DFT results

PBEsol+SOC run on hexagonal FeGe finished: density of states within about 0.2 eV of the Fermi energy = 0.804 states/eV per atom, largest local spin magnetic moment μ_spin = 1.354 μB, maximum magnitude of the site-projected orbital moment = 0.045 μB [measured: ordered moment = 1.5 μB (B35-type hexagonal kagome (CoSn type), single crystal, for Fe, neutron scattering)]
MACE-MPA-0 (machine-learned potential) run on Ga₃Al₂PSb₄ (R3m) finished: formation energy = -0.18 eV per atom
PBEsol run on Hf₂Zr₃N₄ (P3̄m1) (remark: doubtful) finished: density of states within about 0.2 eV of the Fermi energy = 0.496 states/eV per atom
PBEsol run on NiRu₃Co₂ (Amm2), (100)-plane biaxial strain: +3% finished: computed energy band gap = 0.00 eV
PBEsol run on BaPd₂Cd (Pmmn), keeping the BaPd₂Ga lattice finished: density of states within about 0.2 eV of the Fermi energy = 0.379 states/eV per atom
PBEsol run on AlNi₂Cu₅ (C2/m), under 20 GPa finished: computed energy band gap = 0.00 eV
LDA run on Ta₂IrAl₅ (C2/m) finished: density of states within about 0.2 eV of the Fermi energy = 0.531 states/eV per atom
HISS+SOC run on LaRuZn₄ (F4̄3m) finished: density of states within about 0.2 eV of the Fermi energy = 0.282 states/eV per atom